First-principles data

## nepheline (K0.25Na0.75AlSiO4)
r2SCAN+rVV10 results
net magnetization: 0.0 Bohr magnetons per atom

## Ce1 Ga2 Ni1 (Cmmm)
r2SCAN results
remark: the magnetic order is undecided
net magnetization: 0.0 Bohr magnetons per atom

## Ni1 Ta1 Te5 (Cmcm)
r2SCAN+rVV10 results
net magnetization: 0.0 Bohr magnetons per atom

## Heusler Fe2VSi
r2SCAN results
net magnetization: 0.0 Bohr magnetons per atom

## YMnSi (Pnma)
r2SCAN results
net magnetization: 0.0 Bohr magnetons per atom

## In3 S6 Sc1 (R3)
r2SCAN results
net magnetization: 0.0 Bohr magnetons per atom

## Ruddlesden-Popper Sr3Fe2O6
r2SCAN+U results
net magnetization: 0.0 Bohr magnetons per atom

## 1T-hafnium disulfide
rev-vdW-DF2 results
net magnetization: 0.0 Bohr magnetons per atom

## karrooite (magnesium dititanate)
r2SCAN+U results
net magnetization: 0.0 Bohr magnetons per atom

## Ti4O7 (tetratitanium heptoxide) (P-1)
HSE06 results
net magnetization: 0.0 Bohr magnetons per atom

## Cd3MnTe4 (Pmm2)
r2SCAN+rVV10 results
net magnetization: 0.0 Bohr magnetons per atom

## Ni2RhP (Cmcm)
r2SCAN results
net magnetization: 0.0 Bohr magnetons per atom

## NdSb (Fm-3m)
r2SCAN+rVV10 results
remark: 4f moments left out
net magnetization: 0.0 Bohr magnetons per atom
experiment: saturation moment per atom 1.405 μB (single crystal, in a saturating field, 1.8 K, high-field magnetization)

## Ir4 Si4 Sr3 (I-43m)
r2SCAN results
net magnetization: 0.0 Bohr magnetons per atom

## Ba1 Nd2 Ni1 O5 (Immm)
r2SCAN+U results
remark: 4f moments left out
net magnetization: 0.0 Bohr magnetons per atom

## AlSi6P (R3m)
r2SCAN results
net magnetization: 0.0 Bohr magnetons per atom